| Crystal | Space group | Theory | Remark | Computed band-gap energy [eV] | expt. |
|---|---|---|---|---|---|
| triclinic Dy6PtCl10 | P-1 | HSE06 | 4f levels left out | 1.11 | - |
| trigonal CaZn2P2 | P-3m1 | evGW0 | - | 1.88 | - |
| hexagonal Al2O3 (alumina) | P6_3/mmc | r²SCAN | - | 5.23 | Al2O3 (sapphire, R-3c): band gap 9.0 eV (300 K) |
| famatinite-type In3GaAs4 | - | HSE06+D3 | - | 0.78 | In3GaAs4 (alloy, F-43m): band gap 0.57 eV (13 K, photoluminescence) |
| orthorhombic Sc8Zr4ReCo2InSi2 | Immm | r²SCAN | - | 0.00 | - |
| rhombohedral Mo2Se3S | R3m | r²SCAN | - | 1.14 | - |
| CsBaSr2Mg7Al9N16 | P1 | DD-r²SCANH with spin-orbit coupling | - | 4.52 | - |
| triclinic Rb3MnRh2Sn4O14 | P-1 | HSE06 | - | 2.99 | - |
| anti-CdCl2-type cesium oxide | R-3m | HSE06+D3 | - | 2.45 | band gap 2.1 eV (n-type, approximate) |
| hexagonal Y4Si9 | P-6 | r²SCAN+rVV10 | - | 0.00 | - |
| trigonal MgZnTe2 | P3m1 | HSE06 | - | 1.88 | - |
| Cu7HgTeI7 | R3m | HSE06 | - | 1.17 | - |
| tetragonal CuBF4 (copper(I) tetrafluoroborate) | I-4 | HSE06 | - | 3.62 | - |
| monoclinic LiCa3YMg3SeS7 | Cm | DD-r²SCANH with spin-orbit coupling | - | 3.93 | - |
| tetragonal Sn2GeO6 | P4_2/mnm | evGW0 | - | 3.71 | - |
| tetragonal KBa3Sn2TaO10 | P4/mmm | HSE06 | - | 2.43 | - |